DFT results

Compound  Space group  Theory  Remark  Energy of formation [eV per atom]  lab value
TaMoN  P4/nmm  MACE-MPA-0 (machine-learned potential)  -  -0.82  -
orthorhombic SnGaAg<sub>2</sub>Sr  No. 44  DFT (r2SCAN)  -  -0.35  -
rhombohedral Lu<sub>2</sub>TeS  No. 160  BEEF-vdW  -  -1.46  -
tetragonal In<sub>2</sub>ZnSc  No. 123  TPSS  doubtful: it includes the strain energy of another functional's geometry  -0.34  -
tetragonal HgAu<sub>2</sub>GeTe<sub>4</sub>  No. 121  DFT-PBEsol  -  -0.03  -
InGaAl2N3As  Pm  OFR2  -  -0.47  -
In4BSb5  R3m  SCAN+rVV10  -  0.13  -
monoclinic ZrMg<sub>2</sub>S<sub>2</sub>O<sub>2</sub>  No. 8  optPBE-vdW  -  -2.33  -
hexagonal Mo<sub>2</sub>W<sub>3</sub>C<sub>5</sub>  No. 187  DFT-PBEsol  -  -0.24  -
Ba2NbS2Se2  I4/mmm  hybrid DFT (HSE06)  -  -1.78  -
Hg₂Mg₂SSeTe₂  No. 35  DFT (r2SCAN)  -  -0.73  -
full-Heusler GaMnCo<sub>2</sub>  -  DFT-PBEsol  -  -0.24  formation enthalpy -120 kJ/mol, or -0.312 eV/atom (powder, 298 K, high-temperature direct synthesis calorimetry)